Experiment gives HfN (Fm-3m) a = 4.5 Å (NaCl type) and a density of 13840 kg/m³. GGA-PBEsol gives rock-salt hafnium nitride a unit cell dimension a of 4.490 angstrom, a ρ of 14.12 g/cc, an average nearest-neighbor distance ⟨dNN⟩ of 2.245 angstrom and an average nearest-neighbor distance around N (CN = 6) of 2.245 angstrom.
In experiments on PbTe (Fm-3m), a = 6.44 Å (300 K) and the density is 8.16 g/cm³ (given as specific gravity). GGA-PBEsol predicts that rock-salt PbTe (Fm-3m) has a unit cell dimension a of 6.442 angstrom, a ρ of 8.317 g/cc and an average nearest-neighbor distance ⟨dNN⟩ of 3.221 angstrom.
GGA-PBEsol gives ScInAl2N4 (R3m) a unit cell dimension a of 3.057 angstrom, a unit cell dimension c of 29.98 angstrom, a ρ of 5.538 g/cc and an average nearest-neighbor distance ⟨dNN⟩ of 2.134 angstrom.
GGA-PBEsol predicts that Zr2RuC (P6_3/mmc, No. 194) has a unit cell dimension a of 3.210 angstrom, a unit cell dimension c of 13.61 angstrom, a ρ of 8.079 g/cc and an average nearest-neighbor distance ⟨dNN⟩ of 2.409 angstrom.
GGA-PBEsol predicts that HfSiC2 (R3m, No. 160) ((0001)-plane biaxial strain: +0.5%) has a unit cell dimension a of 3.305 angstrom, a unit cell dimension c of 16.67 angstrom, a ρ of 7.285 g/cc, an average nearest-neighbor distance ⟨dNN⟩ of 1.968 angstrom, a distance from silicon to the closest atom in its first coordination shell of 1.888 angstrom and a maximum distance from Si to its first-shell neighbors of 1.992 angstrom.
GGA-PBEsol predicts that Ta3NbC4 (Cmmm, No. 65) has a unit cell dimension a of 6.287 angstrom, a cell length b of 8.875 angstrom, a unit cell dimension c of 3.143 angstrom, a ρ of 12.95 g/cc and an average nearest-neighbor distance ⟨dNN⟩ of 2.214 angstrom.
In the lab, YAl2 (Fd-3m) shows a = 7.853 Å (C15) and a density of 3.933 g/cm³ (X-ray density). GGA-PBEsol predicts that cubic Laves phase yttrium dialuminide has a unit cell dimension a of 7.807 angstrom, a ρ of 3.988 g/cc and an average nearest-neighbor distance ⟨dNN⟩ of 2.919 angstrom.
r²SCAN predicts that Ag2CuIn (P-6m2, No. 187) has a unit cell dimension a of 2.971 angstrom, a unit cell dimension c of 9.156 angstrom, a ρ of 9.348 g/cc and an average nearest-neighbor distance ⟨dNN⟩ of 2.757 angstrom.
GGA-PBEsol gives AlBP2 (R3m, No. 160) ((11-20)-plane biaxial strain: -1%) a unit cell dimension a of 3.482 angstrom, a unit cell dimension c of 17.67 angstrom, a ρ of 2.659 g/cc, an average nearest-neighbor distance ⟨dNN⟩ of 2.061 angstrom, a distance from boron to the closest atom in its first coordination shell of 1.953 angstrom and a maximum distance from B to its first-shell neighbors of 2.110 angstrom.
As measured, Hf2Ge (I4/mcm) has a = 6.595 Å (polycrystal, powder X-ray diffraction). GGA-PBEsol predicts that Hf2Ge (I4/mcm, No. 140) has a unit cell dimension a of 6.555 angstrom, a unit cell dimension c of 5.245 angstrom, a ρ of 12.66 g/cc, an average nearest-neighbor distance ⟨dNN⟩ of 2.743 angstrom, a distance from germanium to the closest atom in its first coordination shell of 2.622 angstrom and a maximum distance from Ge to its first-shell neighbors of 2.804 angstrom.
Measurements on CaWO4 (I41/a) find a = 5.242, c = 11.372 Å (scheelite, 298 K, X-ray diffraction) and a density of 6.062 g/cm³ (293 K). GGA-PBEsol gives tetragonal calcium tungstate a unit cell dimension a of 5.234 angstrom, a unit cell dimension c of 11.25 angstrom, a ρ of 6.205 g/cc and an average nearest-neighbor distance ⟨dNN⟩ of 1.904 angstrom.
Experiment gives unstrained SnO2 (P42/mnm) a density of 6.95 g/cm³ (298 K). Experiment gives unstrained SnO2 (cassiterite, P42/mnm) a = 4.73, c = 3.18 Å. GGA-PBEsol gives tetragonal rutile tin dioxide ((001)-plane biaxial strain: -0.75%) a unit cell dimension a of 4.739 angstrom, a unit cell dimension c of 3.239 angstrom, a ρ of 6.880 g/cc, an average nearest-neighbor distance ⟨dNN⟩ of 2.054 angstrom, a distance from tin to the closest atom in its first coordination shell of 2.054 angstrom and a maximum distance from Sn to its first-shell neighbors of 2.075 angstrom.
Experimentally, FeSe2 (Pnnm) has a = 4.789, b = 5.777, c = 3.579 Å (148 K, diffraction, on the paper's own axes). Experimentally, FeSe2 (Pnnm) at ambient pressure has a density of 7.134 g/cm³ (300 K). GGA-PBEsol predicts that marcasite-type FeSe2 (Pnnm) (at 6 GPa) has a unit cell dimension a of 4.658 angstrom, a cell length b of 5.625 angstrom, a unit cell dimension c of 3.503 angstrom, a ρ of 7.734 g/cc, an average nearest-neighbor distance ⟨dNN⟩ of 2.298 angstrom and a distance from iron to the closest atom in its first coordination shell of 2.298 angstrom.
Experiment gives unstrained AlN (P63mc) a = 3.112, c = 4.982 Å (300 K). Experiment gives unstrained AlN (hexagonal, P63mc) a density of 3.25 g/cm³ (293 K). GGA-PBEsol gives wurtzite AlN (P63mc) (+3% uniaxial strain along [11-20]) a unit cell dimension a of 3.117 angstrom, a unit cell dimension c of 4.955 angstrom, a ρ of 3.204 g/cc, an average nearest-neighbor distance ⟨dNN⟩ of 1.896 angstrom, a distance from nitrogen to the closest atom in its first coordination shell of 1.896 angstrom and a maximum distance from N to its first-shell neighbors of 1.909 angstrom.
GGA-PBEsol gives YGaN2 (P3m1, No. 156) ((0001)-plane biaxial strain: -2%) a unit cell dimension a of 3.449 angstrom, a unit cell dimension c of 5.571 angstrom, a ρ of 5.400 g/cc, an average nearest-neighbor distance ⟨dNN⟩ of 2.013 angstrom, a distance from yttrium to the closest atom in its first coordination shell of 2.146 angstrom and a maximum distance from Y to its first-shell neighbors of 2.305 angstrom.
As measured, CsK2Sb (DO3 type, cubic, Fm-3m) at ambient pressure has a = 8.61 Å. GGA-PBEsol gives cesium potassium antimonide (Fm-3m, No. 225) (at p = 3 GPa) a unit cell dimension a of 8.134 angstrom, a ρ of 4.108 g/cc, an average nearest-neighbor distance ⟨dNN⟩ of 3.522 angstrom, a distance from potassium to the closest atom in its first coordination shell of 3.522 angstrom, a maximum distance from K to its first-shell neighbors of 3.522 angstrom and a volumetric change of -14.01 %.
In the lab, NaTaN2 (R-3m) shows a = 3.139, c = 16.925 Å. r²SCAN gives NaTaN2 (R-3m, No. 166) a unit cell dimension a of 3.124 angstrom, a unit cell dimension c of 16.88 angstrom, a ρ of 8.098 g/cc and an average nearest-neighbor distance ⟨dNN⟩ of 2.205 angstrom.
In experiments on unstrained ZnSe (F-43m), a = 5.67 Å (298 K). In experiments on unstrained ZnSe (cubic, F-43m), the density is 5.262 g/cm³ (single crystal, 298 K). GGA-PBEsol predicts that cubic zinc selenide ((111)-plane biaxial strain: +2%) has a unit cell dimension a of 5.682 angstrom, a ρ of 5.230 g/cc, an average nearest-neighbor distance ⟨dNN⟩ of 2.443 angstrom, a distance from selenium to the closest atom in its first coordination shell of 2.443 angstrom, a maximum distance from Se to its first-shell neighbors of 2.467 angstrom and an ε⊥ (normal to the (111) plane) of -1.287 %.
Measurements on BaO2 (C11, tetragonal, I4/mmm) at ambient pressure find a = 3.816, c = 6.851 Å. Measurements on BaO2 (tetragonal, I4/mmm) at ambient pressure find a density of 5.43 g/cm³. GGA-PBEsol predicts that tetragonal barium peroxide (at p = 10 GPa) has a unit cell dimension a of 3.654 angstrom, a ρ of 6.457 g/cc, an average nearest-neighbor distance ⟨dNN⟩ of 1.820 angstrom, a distance from oxygen to the closest atom in its first coordination shell of 1.466 angstrom, a maximum distance from O to its first-shell neighbors of 1.466 angstrom and a volumetric change of -9.411 %.
In experiments on Mg2SiO4 (ringwoodite, Fd-3m) at ambient pressure, the density is 3.56 g/cm³. In experiments on Mg2SiO4 (γ (spinel), Fd-3m) at ambient pressure, a = 8.076 Å (300 K, X-ray diffraction). GGA-PBEsol gives Mg2SiO4 (Fd-3m) (at 2.5 GPa) a unit cell dimension a of 8.042 angstrom, a ρ of 3.594 g/cc, an average nearest-neighbor distance ⟨dNN⟩ of 1.778 angstrom, a distance from oxygen to the closest atom in its first coordination shell of 1.668 angstrom, a maximum distance from O to its first-shell neighbors of 1.668 angstrom and a volumetric change of -1.307 %.
GGA-PBEsol gives CoCuAl2 (Fm-3m, No. 225) a unit cell dimension a of 5.774 angstrom, a ρ of 6.088 g/cc and an average nearest-neighbor distance ⟨dNN⟩ of 2.500 angstrom.
When SrGaSnH (P3m1) is measured, a = 4.483, c = 5.191 Å (diffraction). GGA-PBEsol predicts that SrGaSnH (P3m1, No. 156) has a unit cell dimension a of 4.422 angstrom, a unit cell dimension c of 5.017 angstrom, a ρ of 5.415 g/cc, an average nearest-neighbor distance ⟨dNN⟩ of 2.173 angstrom, a distance from gallium to the closest atom in its first coordination shell of 1.733 angstrom and a maximum distance from Ga to its first-shell neighbors of 1.733 angstrom.
GGA-PBEsol gives CdZnS2 (P3m1, No. 156) a unit cell dimension a of 3.929 angstrom, a unit cell dimension c of 6.522 angstrom, a ρ of 4.607 g/cc and an average nearest-neighbor distance ⟨dNN⟩ of 2.369 angstrom.
GGA-PBEsol gives AlB2N2P (I-4m2) (+2.4% biaxial strain in the (001) plane) a unit cell dimension a of 3.041 angstrom, a unit cell dimension c of 12.45 angstrom, a ρ of 3.103 g/cc, an average nearest-neighbor distance ⟨dNN⟩ of 1.790 angstrom, a distance from aluminum to the closest atom in its first coordination shell of 1.877 angstrom and a maximum distance from Al to its first-shell neighbors of 1.877 angstrom.